Calculated properties

Calculations on SbS (P-3m1) with r²SCAN+rVV10 yield a volume of 25.8 Å³/atom.
With r²SCAN, we obtain for Sc3MgCo8 (#160) a volume of 13.6 Å³/atom.
Calculations on Mo2Ni3Ge (#194) with r²SCAN yield a volume of 12.4 Å³/atom.
Calculations on β-MgMoO4 (ISPIN = 1) with r²SCAN+U+rVV10 yield a volume of 13.2 Å³/atom. In experiments on MgMoO4 (C2/m), the volume is 13.23 Å³/atom (293 K, diffraction).
Calculations on C4H2O3Cl2 (P-1) with r²SCAN+rVV10 yield a volume of 12.9 Å³/atom.
Calculations on NaMnO4 (#14) with r²SCAN+rVV10 yield a volume of 13.4 Å³/atom.
Calculations on Mn3(SeO3)4 (#14) with r²SCAN+U+rVV10 yield a volume of 13.3 Å³/atom.
Calculations on L12 LaPd3 with r²SCAN yield a volume of 18.6 Å³/atom. Experiment gives it a volume of 18.85 Å³/atom (diffraction).
Calculations on Ba3SrO4 (Pm-3m) with r²SCAN yield a volume of 20.4 Å³/atom.
Calculations on Ca3VO6 (R-3) with r²SCAN yield a volume of 13.4 Å³/atom.
With r²SCAN, we obtain for ErCr4Al8 (I4/mmm) a volume of 16.1 Å³/atom.
With r²SCAN, we obtain for cubic CaAuBi a volume of 27.4 Å³/atom. As measured, it has a volume of 26.80 Å³/atom (diffraction).
Calculations on Ba8Bi4O17 (Cm) with r²SCAN+rVV10 yield a volume of 17.7 Å³/atom.
With r²SCAN, we obtain for Ag3Sb (Pmmn) a volume of 19.5 Å³/atom. Measurements on it find a volume of 19.03 Å³/atom (diffraction).
Calculations on Ni3Ir13 (Amm2) with r²SCAN yield a volume of 13.7 Å³/atom.
Calculations on Li3Ni4SbO8 (#12) with HSE06 yield a volume of 9.3 Å³/atom.
Calculations on NiAsO3 (#1) with HSE06 yield a volume of 12.1 Å³/atom.
Calculations on perovskite YScO3 with HSE06 yield a volume of 12.2 Å³/atom.
Calculations on GaS (R-3m) with r²SCAN+rVV10 yield a volume of 21.6 Å³/atom. When GaS (P63/mmc) is measured, the volume is 21.57 Å³/atom (diffraction).
Calculations on Zr6ZnO (#2) with r²SCAN yield a volume of 19.6 Å³/atom.
With PBEsol, we obtain for Nb2Cr2C3 (#12) a volume of 10.7 Å³/atom.
With r²SCAN+rVV10, we obtain for half-Heusler TiPtSn (#216) a volume of 19.6 Å³/atom. As measured, TiPtSn (F-43m) has a volume of 19.48 Å³/atom (diffraction).
Calculations on Mg3WO6 (#146) with HSE06 yield a volume of 10.5 Å³/atom.
With r²SCAN+rVV10, we obtain for MgHgSi2As4 (I-4) a volume of 23.4 Å³/atom.